- perovskite YTiO3 (Pnma): r2SCAN+U Pugh's ratio B/G 2.46, longitudinal sound velocity 7.41 km/s, transverse sound velocity 3.80 km/s, mean sound speed 4.26 km/s, Debye temp. 560 K, minimum lattice thermal conductivity κ_min 1.6 W/(m K)
- Y2MgAu3Al4 (P-4m2): r2SCAN (remark: metallic, and in good metals electrons carry most of the heat) Pugh's ratio B/G 2.56, longitudinal sound velocity 4.45 km/s, transverse sound velocity 2.25 km/s, mean sound speed 2.53 km/s, Debye temp. 278 K, minimum lattice thermal conductivity κ_min 0.68 W/(m K)
- La2Ru3B5 (C2): r2SCAN (remark: metallic, and in good metals electrons carry most of the heat) Pugh's ratio B/G 2.25, longitudinal sound velocity 5.87 km/s, transverse sound velocity 3.10 km/s, mean sound speed 3.47 km/s, Debye temp. 424 K, minimum lattice thermal conductivity κ_min 1.1 W/(m K)
- rubidium scandium plutonium bromide (RbScPuBr6) (P-31c): r2SCAN+rVV10 Pugh's ratio B/G 2.83, longitudinal sound velocity 2.18 km/s, transverse sound velocity 1.07 km/s, mean sound speed 1.20 km/s, Debye temp. 107 K, minimum lattice thermal conductivity κ_min 0.22 W/(m K)
- Ba2Au3P (Pmm2): r2SCAN (remark: metallic, and in good metals electrons carry most of the heat) Pugh's ratio B/G 2.43, longitudinal sound velocity 3.13 km/s, transverse sound velocity 1.61 km/s, mean sound speed 1.80 km/s, Debye temp. 178 K, minimum lattice thermal conductivity κ_min 0.39 W/(m K)
- titanium molybdenum gallium carbide (Ti3MoGa2C2) (P3m1): r2SCAN (remark: metallic, and in good metals electrons carry most of the heat) Pugh's ratio B/G 1.34, longitudinal sound velocity 7.29 km/s, transverse sound velocity 4.46 km/s, mean sound speed 4.92 km/s, Debye temp. 617 K, minimum lattice thermal conductivity κ_min 1.6 W/(m K)
- lanthanum chromium oxide (La6CrO12) (R-3): r2SCAN Pugh's ratio B/G 2.58, longitudinal sound velocity 5.67 km/s, transverse sound velocity 2.86 km/s, mean sound speed 3.21 km/s, Debye temp. 382 K, minimum lattice thermal conductivity κ_min 1.0 W/(m K)
- strontium cobalt oxide (Sr3CoO5) (I4/mcm): r2SCAN+U Pugh's ratio B/G 1.76, longitudinal sound velocity 5.52 km/s, transverse sound velocity 3.14 km/s, mean sound speed 3.49 km/s, Debye temp. 424 K, minimum lattice thermal conductivity κ_min 1.1 W/(m K)
- LiEu4B3N6 (Im-3m): r2SCAN Pugh's ratio B/G 1.95, longitudinal sound velocity 4.73 km/s, transverse sound velocity 2.61 km/s, mean sound speed 2.91 km/s, Debye temp. 359 K, minimum lattice thermal conductivity κ_min 0.95 W/(m K)
- calcium chromium tantalum oxide (Ca2CrTaO6) (P2_1/c): r2SCAN+U Pugh's ratio B/G 1.74, longitudinal sound velocity 7.43 km/s, transverse sound velocity 4.24 km/s, mean sound speed 4.71 km/s, Debye temp. 622 K, minimum lattice thermal conductivity κ_min 1.7 W/(m K)
- CsPbPO4 (Pnma): r2SCAN Pugh's ratio B/G 2.23, longitudinal sound velocity 2.82 km/s, transverse sound velocity 1.49 km/s, mean sound speed 1.67 km/s, Debye temp. 188 K, minimum lattice thermal conductivity κ_min 0.46 W/(m K)
- Cd3(SeO3)2(SeO4) (P2_1): r2SCAN Pugh's ratio B/G 3.42, longitudinal sound velocity 3.68 km/s, transverse sound velocity 1.69 km/s, mean sound speed 1.90 km/s, Debye temp. 233 K, minimum lattice thermal conductivity κ_min 0.66 W/(m K)
- intermetallic Mg3WPt12 (P4/mmm): r2SCAN (remark: metallic, and in good metals electrons carry most of the heat) Pugh's ratio B/G 2.38, longitudinal sound velocity 4.42 km/s, transverse sound velocity 2.29 km/s, mean sound speed 2.57 km/s, Debye temp. 309 K, minimum lattice thermal conductivity κ_min 0.82 W/(m K)
- YSbAs2 (Pm): r2SCAN+rVV10 (remark: metallic, and in good metals electrons carry most of the heat) Pugh's ratio B/G 1.71, longitudinal sound velocity 4.29 km/s, transverse sound velocity 2.46 km/s, mean sound speed 2.74 km/s, Debye temp. 277 K, minimum lattice thermal conductivity κ_min 0.59 W/(m K)
- La2Ag2GeSi (P-6m2): r2SCAN (remark: metallic, and in good metals electrons carry most of the heat) Pugh's ratio B/G 1.79, longitudinal sound velocity 4.45 km/s, transverse sound velocity 2.52 km/s, mean sound speed 2.80 km/s, Debye temp. 289 K, minimum lattice thermal conductivity κ_min 0.64 W/(m K)
- SmCuTeS (Pbca): r2SCAN Pugh's ratio B/G 2.11, longitudinal sound velocity 4.12 km/s, transverse sound velocity 2.22 km/s, mean sound speed 2.48 km/s, Debye temp. 261 K, minimum lattice thermal conductivity κ_min 0.59 W/(m K)
- intermetallic Co4Rh (I4/m): r2SCAN (remark: metallic, and in good metals electrons carry most of the heat) Pugh's ratio B/G 2.19, longitudinal sound velocity 5.98 km/s, transverse sound velocity 3.18 km/s, mean sound speed 3.56 km/s, Debye temp. 466 K, minimum lattice thermal conductivity κ_min 1.3 W/(m K)
- niobium rhodium arsenide (Nb4Rh5As5) (I-4): r2SCAN Pugh's ratio B/G 2.98, longitudinal sound velocity 5.37 km/s, transverse sound velocity 2.59 km/s, mean sound speed 2.91 km/s, Debye temp. 328 K, minimum lattice thermal conductivity κ_min 0.84 W/(m K)
- intermetallic Y3RuIn3Sn2 (P-62m): r2SCAN (remark: metallic, and in good metals electrons carry most of the heat) Pugh's ratio B/G 1.66, longitudinal sound velocity 4.34 km/s, transverse sound velocity 2.51 km/s, mean sound speed 2.78 km/s, Debye temp. 286 K, minimum lattice thermal conductivity κ_min 0.62 W/(m K)
- intermetallic Hf3NbRu4 (Pmmm): r2SCAN (remark: metallic, and in good metals electrons carry most of the heat) Pugh's ratio B/G 2.29, longitudinal sound velocity 5.16 km/s, transverse sound velocity 2.71 km/s, mean sound speed 3.03 km/s, Debye temp. 354 K, minimum lattice thermal conductivity κ_min 0.91 W/(m K)
- Ga2Te2Se (Imm2): r2SCAN+rVV10 Pugh's ratio B/G 1.56, longitudinal sound velocity 3.26 km/s, transverse sound velocity 1.92 km/s, mean sound speed 2.13 km/s, Debye temp. 205 K, minimum lattice thermal conductivity κ_min 0.42 W/(m K)
- intermetallic NiRu3Ir12 (P4/mmm): r2SCAN (remark: metallic, and in good metals electrons carry most of the heat) Pugh's ratio B/G 1.58, longitudinal sound velocity 5.73 km/s, transverse sound velocity 3.35 km/s, mean sound speed 3.72 km/s, Debye temp. 460 K, minimum lattice thermal conductivity κ_min 1.2 W/(m K)
- Sc3TaMn8 (P1): r2SCAN (remark: metallic, and in good metals electrons carry most of the heat) Pugh's ratio B/G 1.00, longitudinal sound velocity 5.09 km/s, transverse sound velocity 3.33 km/s, mean sound speed 3.65 km/s, Debye temp. 432 K, minimum lattice thermal conductivity κ_min 1.0 W/(m K)
- Pb2In(PO4)(P2O7) (P2_1/c): r2SCAN Pugh's ratio B/G 1.79, longitudinal sound velocity 4.21 km/s, transverse sound velocity 2.39 km/s, mean sound speed 2.65 km/s, Debye temp. 331 K, minimum lattice thermal conductivity κ_min 0.88 W/(m K)
- SrCu2GeSe4 (Ama2): r2SCAN Pugh's ratio B/G 1.86, longitudinal sound velocity 3.91 km/s, transverse sound velocity 2.19 km/s, mean sound speed 2.44 km/s, Debye temp. 252 K, minimum lattice thermal conductivity κ_min 0.56 W/(m K); vs experimental value: Debye temperature = 240 K (polycrystal, calorimetric, Cp/T against T^2)
- KSbSe2 (P-1): r2SCAN+rVV10 Pugh's ratio B/G 1.89, longitudinal sound velocity 2.84 km/s, transverse sound velocity 1.58 km/s, mean sound speed 1.76 km/s, Debye temp. 168 K, minimum lattice thermal conductivity κ_min 0.34 W/(m K)
- platinum bismuth antimonide (Pt7BiSb2) (I4/mmm): r2SCAN (remark: metallic, and in good metals electrons carry most of the heat) Pugh's ratio B/G 5.58, longitudinal sound velocity 3.64 km/s, transverse sound velocity 1.38 km/s, mean sound speed 1.57 km/s, Debye temp. 176 K, minimum lattice thermal conductivity κ_min 0.51 W/(m K)
- HfZrIn2 (Cmmm): r2SCAN (remark: metallic, and in good metals electrons carry most of the heat) Pugh's ratio B/G 1.79, longitudinal sound velocity 4.35 km/s, transverse sound velocity 2.46 km/s, mean sound speed 2.74 km/s, Debye temp. 293 K, minimum lattice thermal conductivity κ_min 0.67 W/(m K)
- AgRhF6 (P-1): r2SCAN Pugh's ratio B/G 2.15, longitudinal sound velocity 3.13 km/s, transverse sound velocity 1.68 km/s, mean sound speed 1.87 km/s, Debye temp. 235 K, minimum lattice thermal conductivity κ_min 0.64 W/(m K)
- BaAgAl2 (Cmcm): r2SCAN (remark: metallic, and in good metals electrons carry most of the heat) Pugh's ratio B/G 1.91, longitudinal sound velocity 4.04 km/s, transverse sound velocity 2.25 km/s, mean sound speed 2.50 km/s, Debye temp. 251 K, minimum lattice thermal conductivity κ_min 0.54 W/(m K)
- Hf2Ga3Al (Cmmm): r2SCAN (remark: metallic, and in good metals electrons carry most of the heat) Pugh's ratio B/G 1.60, longitudinal sound velocity 4.71 km/s, transverse sound velocity 2.75 km/s, mean sound speed 3.05 km/s, Debye temp. 352 K, minimum lattice thermal conductivity κ_min 0.85 W/(m K)
- intermetallic Sr3Al2Bi4 (C2/c): r2SCAN+rVV10 Pugh's ratio B/G 1.77, longitudinal sound velocity 3.14 km/s, transverse sound velocity 1.78 km/s, mean sound speed 1.98 km/s, Debye temp. 182 K, minimum lattice thermal conductivity κ_min 0.35 W/(m K)